First-principles data

monoclinic SnSi3Ge2C2 [Cm, No. 8] by PBE (remark: doubtful: it includes the strain energy of another functional's geometry) → mixing energy relative to SnSi3Ge4 and SnSi3C4 in the Cm structure 57.95 meV/atom
hexagonal ordered Ge0.75Si0.25(10-10) surface [P6_3mc, No. 186], 3.5 Å slab, dangling bonds saturated with H by PBE → valence band maximum below the vacuum level 4.92 eV
AlGa3O6 [Cm] by PBE → formation enthalpy -2.13 eV atom⁻¹
monoclinic Sn2ZrSe6 [C2/m, No. 12], two-dimensional structure, layer count 1 by PBE → valence band maximum below the vacuum level 5.71 eV
orthorhombic AlGaInSb3(1 0 0) surface [Imm2, No. 44], 8.9 Å thick film by PBE+D3 → valence band maximum below the vacuum level 4.59 eV
hexagonal AlBaGe [P-6m2, No. 187], neutral interstitial H (H_i), 24-atom cell, chemical potentials of the pure elements by PBEsol (remark: doubtful: it includes the strain energy of another functional's geometry) → E_form -0.73 eV
CuPt-ordered Al0.5Ga0.5As(11-20) surface [R3m, No. 160], 10.0 Å thick film by RPBE+D3 (remark: doubtful: it includes the strain energy of another functional's geometry) → surface energy γ 0.87 J/m²
tetragonal PdRh(1 1 0) surface [P4/mmm, No. 123], 7.7 Å thick film by PBE → electronic DOS in a window of about ±0.2 eV centered on the Fermi energy 1.862 states/eV per atom
rhombohedral BiSbTe3 [R3m, No. 160], two-dimensional structure, 3 monolayers by PBE+D3(BJ) (remark: doubtful) → valence band maximum below the vacuum level 4.67 eV
orthorhombic ScMgB4 [Pmmm, No. 47], neutral B self-interstitial (B_i), 24-atom cell, chemical potentials of the pure elements by LDA (remark: doubtful: it includes the strain energy of another functional's geometry) → E_form 3.23 eV
rhombohedral BiLiO3(11-20) surface [R-3c, No. 167], 10.8 Å thick film by PBE0@PBE → theoretical direct band gap 1.948 eV [observed: bulk BiLiO3 (Pccn): optical gap 1.63 eV (diffuse reflectance)]
triclinic PtPd3Se4S4 [P-1, No. 2] by PBE (remark: doubtful: it relaxed to a cell whose proportions differ from the given one's by over 8%) → hole effective mass (harmonic mean over directions) 1.246 m_e, mixing energy relative to PdSeS and PtSeS in the P21/c structure 0.463 meV/atom
rock-salt NaBr(1 1 0) surface [Fm-3m, No. 225], 6.4 Å thick film by HSE06 → valence band maximum below the vacuum level 6.66 eV
WS2, two-dimensional structure by r2SCAN → CBM depth below vacuum 3.80 eV
tetragonal AlSc3Y2La2O12 [P-4, No. 81] by MACE-MPA-0 (machine-learned potential) → V/N 12.5 A^3/atom
ZrPt2Se6 [P-3m1], As substituting for Se (site 2 of 3), 1 in 24 by r2SCAN+D3(BJ) → lattice parameter a 3.746 Å, lattice parameter c 16.47 Å, average distance from the dopant site to its 3 nearest neighbors 2.511 Å, per-atom volume change ΔV/V0 -1.077 %
orthorhombic WTiSi4 [F222, No. 22] by PBE → electronic DOS in a window of about ±0.2 eV centered on the Fermi energy 0.317 states/eV per atom
monoclinic Sn2Pb3Se2S3 [C2/m, No. 12] by r2SCAN → mixing energy relative to Pb3Sn2S5 and Pb3Sn2Se5 in the C2/m structure 5.822 meV/atom
beta-Ge3N4(0001) surface, 7.7 Å thick film by PBE → CBM depth below vacuum 5.05 eV
hexagonal TaWS2Se2 [P-6m2, No. 187], neutral S-on-W antisite (S_W), 24-atom cell, chemical potentials of the pure elements by MACE-MPA-0 (machine-learned potential) (remark: doubtful: it includes the strain energy of another functional's geometry) → E_form 4.37 eV
monoclinic MoVGe4(0 1 0) surface [P2_1/m, No. 11], 6.9 Å thick film by PBE → average nearest-neighbor distance 2.551 Å, slab thickness d between the centres of the outermost atoms 5.391 Å, minimum interatomic distance 2.525 Å
Hf4CN2 [I-4m2], Sn substituting for Hf (4-fold site), 1 in 20 by r2SCAN+D3(BJ)-ATM → energy of substitution 3.85 eV
monoclinic B6P5As [Cm, No. 8], neutral As-on-P antisite (As_P) (site 5 of 5), 36-atom cell, chemical potentials of the pure elements by r2SCAN → E_form 0.88 eV
hexagonal CdSe(11-20) surface [P6_3/mmc, No. 194], 6.1 Å thick film by PET-OMat-S (machine-learned potential) → surface energy γ 0.22 J/m²
orthorhombic BiBa2Sb2 [Immm, No. 71] by MACE-MPA-0 (machine-learned potential) → V/N 37.4 A^3/atom [observed: volume 36.55 Å³/atom (293 K, diffraction)]
Cd2ZnTe3 [P3m1] by bond-order (force field) → V/N 31.8 A^3/atom
trigonal PtSeTe(11-20) surface [P3m1, No. 156], 9.8 Å thick film by PBEsol → electronic DOS in a window of about ±0.2 eV centered on the Fermi energy 0.287 states/eV per atom
InAlGa2O6 [P1], neutral In-on-Ga antisite (site 2 of 2), 30-atom cell by HSE06@PBE → theoretical widest DOS gap near the Fermi level EF 3.528 eV, theoretical E_gap (HOMO-LUMO) 3.528 eV
hexagonal BiNa3(0001) surface [P6_3/mmc, No. 194], 9.6 Å thick film by PBEsol → CBM depth below vacuum 2.74 eV
tetragonal AuPt [P4/mmm, No. 123] by EAM (force field) → enthalpy of mixing ΔH_mix with respect to pure Fm-3m platinum and Fm-3m gold 47.12 meV/atom
ilmenite-type SnMgO3 [R-3, No. 148], In atom occupying a Sn lattice site (In_Sn), on 1 of 8 sublattice sites by PBE (remark: doubtful: it includes the strain energy of another functional's geometry) → energy of substitution 1.97 eV
marshite (CuI) by GFN1-xTB (tight binding) → Voigt–Reuss–Hill shear modulus 17.00 GPa, isotropic Young's modulus in the Voigt–Reuss–Hill (VRH) scheme 46.10 GPa, elastic tensor component C11 66.58 GPa, elastic tensor component C12 46.51 GPa, elastic tensor component C44 24.20 GPa [observed: C11 45.1 GPa (sphalerite), C12 30.7 GPa (sphalerite), C44 18.2 GPa (sphalerite)]